Computed values

At the r2SCAN level, HfTiB₄ [P6/mmm, #191] shows a mean atomic volume of 9.2 Å^3/atom. At the r2SCAN level, Y₂UPuO₈ [Pmmm, #47] shows a mean atomic volume of 12.6 Å^3/atom. At the r²SCAN+rVV10 level, Cs₃Ac₂NpTe₆ [C2/m, #12] shows a mean atomic volume of 44.1 Å^3/atom. At the r2SCAN level, KPtPaS₃ [Cmcm, #63] shows a mean atomic volume of 23.6 Å^3/atom. In the lab, C6H11O5N (P1) shows a volume of 8.15 Å³/atom (150 K, diffraction). At the r²SCAN+rVV10 level, C₆H₁₁O₅N [P1, #1] shows a mean atomic volume of 7.8 Å^3/atom. According to r²SCAN+rVV10, KTcBr₃ [C2/m, #12] has a mean atomic volume of 31.0 Å^3/atom. According to r2SCAN, elpasolite Rb₂KGaF₆ has a mean atomic volume of 17.0 Å^3/atom. At the r²SCAN+rVV10 level, Rb4SeS [R-3m] shows a mean atomic volume of 40.2 Å^3/atom. At the r2SCAN level, YZn₁₇Al [R3m, #160] shows a mean atomic volume of 15.4 Å^3/atom. According to r2SCAN, Ca₂GeS₄ [P2₁, #4] has a mean atomic volume of 23.1 Å^3/atom. According to r2SCAN, Ca8AuSn2 [C2/m] has a mean atomic volume of 32.0 Å^3/atom. At the r2SCAN level, Ac₂OsO₆ [P2₁/c, #14] shows a mean atomic volume of 15.9 Å^3/atom.